DFT results

- trigonal GeSi5 [P3m1], (0001) in-plane biaxial strain of +2.25%, no out-of-plane cell relaxation: optB88-vdW calculated band gap 0.72 eV
- trigonal InAl2Sb3 [P3m1]: GW (G₀W₀@PBE) calculated smallest direct gap 1.271 eV
- rock salt lead(II) sulfide: r²SCAN volume 26.6 Å³/atom; vs measured: volume = 25.98 Å³/atom (200 K, diffraction)
- rock-salt LuS [Fm-3m]: PBE lattice constant a 5.378 Å, density 8.839 g/cm³, mean distance to the nearest neighbour 2.689 Å, shortest distance from Lu to another atom 2.689 Å; vs measured: a = 5.356 Å (diffraction)
- tetragonal RuNi [P4/mmm]: r²SCAN (remark: without LO-TO splitting) top optical phonon 238 cm-1
- ScAl3O6 [R3]: vdW-DF volume 9.7 Å³/atom
- trigonal Hf6O [P-31c], -1% equibiaxial strain in (0001): r²SCAN density of states within about 0.4 eV of the Fermi level 0.504 states/eV per atom, energy relative to the unstrained cell 3.616 meV/atom, mean in-plane stress, positive in tension -3.011 GPa
- Cu2GaAlO4 [P-3m1], -1% uniaxial strain along [0001]: r²SCAN calculated smallest direct gap 2.698 eV
- CuIn2Sn2 [C2/c]: MACE-MPA-0 (machine-learned potential) bulk modulus 45 GPa
- vacancy-ordered double perovskite Cs2SnBr6 [Fm-3m]: PBEsol volume 35.1 Å³/atom
- hexagonal WReS2Se2 [P-6m2]: PBE+D3(BJ) density of states within about 0.2 eV of the Fermi level 0.443 states/eV per atom, spin polarisation near the Fermi level 8.21 %, largest spin moment on one atom 0.324 μB
- HfTi2V3N6 [C2/m], -1% uniaxial strain along [001]: r²SCAN lattice constant a 9.818 Å, lattice constant b 3.008 Å, lattice constant c 8.404 Å, density 7.515 g/cm³, mean distance to the nearest neighbour 2.051 Å, shortest distance from Ti to its first shell of neighbours 2.051 Å